formula & space group & system & theory & remark & result \\
\hline
CsPd$_2$As$_2$ & C2/m & (001) surface plane & r2SCAN & - & work function 0.75 eV \\
KLiNb$_2$O$_4$ & P6$_3$/mmc & - & r2SCAN & - & ΔH$_f$ -2.46 eV/atom \\
Mg$_5$InTe$_6$ & R-3m & - & r2SCAN & - & shear modulus G 23 GPa; Young's modulus (Y) 61 GPa \\
AgVMoTeO8 & C2 & - & r2SCAN & - & magnetization M 0.00 Bohr magnetons per atom \\
Te24O49 & P1 & - & r2SCAN+rVV10 & - & calculated band-gap energy 2.89 eV \\
Ca$_6$Ti$_5$O$_{14}$H$_3$(OH) & Pm & spin polarization neglected & r2SCAN+U & - & average volume per atom 11.3 A^3/atom \\
Er$_{16}$Ru$_3$Rh$_3$Pt$_{42}$ & R3m & - & r2SCAN & 4f moments left out; the magnetic order is undecided & magnetization M 0.04 Bohr magnetons per atom \\
CsOsO$_4$ & Pbcn & (010) surface plane & r2SCAN+rVV10 & - & ionization potential (IP) 4.27 eV \\
LaVC$_2$ & Pnma & - & r2SCAN & - & magnetization M 0.00 Bohr magnetons per atom \\
CdGeN2 & Pna21 & - & r2SCAN+rVV10 & - & average volume per atom 13.0 A^3/atom \\
RbTa$_3$Mo$_6$Si$_{18}$N$_{36}$ & P-6m2 & - & r2SCAN & - & magnetization M 0.00 Bohr magnetons per atom \\
CuSc$_2$Hf$_2$N$_5$ & R-3m & (0001) surface plane & r2SCAN & - & ionization potential (IP) 4.62 eV \\
Rb2GdLuO4 & P2/m & - & an estimate of Ce³⁺'s light (PBEsol ΔSCF and a learned potential's force constants) & - & estimated Stokes shift for trivalent cerium 0.24 eV; estimated bandwidth of each component of the Ce³⁺ emission doublet at 300 K 210 meV \\
CaY$_5$Be$_4$P$_8$ON$_{21}$ & Cm & - & r2SCAN & - & density 4.12 g/cm3; energy above the convex hull of competing phases 60 meV atom⁻¹; cohesive energy (E$_{coh}$) 5.55 eV/atom \\
Ni$_3$GeTe$_2$ & P6$_3$/mmc & - & PBEsol & - & ΔH$_f$ -0.30 eV/atom \\
Hf3Rh2Bi2 & I4/mmm & - & r2SCAN & - & average volume per atom 22.6 A^3/atom \\
Pt8Zn & R-3 & - & r2SCAN & - & bulk modulus B 256 GPa \\
BiSb$_2$Te$_3$ & P-3m1 & - & r2SCAN+rVV10 & - & magnetization M 0.00 Bohr magnetons per atom \\
Hf7TeO16 & P1 & - & r2SCAN & - & average volume per atom 11.8 A^3/atom \\
Nb$_3$Ni & Pm-3n & - & r2SCAN & - & ΔH$_f$ -0.07 eV/atom \\
CaY$_6$TcSi$_8$O$_{28}$ & P1 & - & r2SCAN & - & ΔH$_f$ -3.28 eV/atom \\
Tm3Ru2Ge3 & Cmcm & - & r2SCAN & - & density 10.00 g/cm3; energy above the convex hull of competing phases -13 meV atom⁻¹; total density of states (TDOS) at E$_F$ 0.35 per eV per atom \\
SrSnTe$_2$ & Pm & - & r2SCAN & - & bulk modulus B 27 GPa \\
La4SnBiON & Pmn21 & (120) surface & r2SCAN & - & NH$_3$ adsorption energy ΔE$_{ads}$ in the molecular state from r2SCAN -0.92 eV \\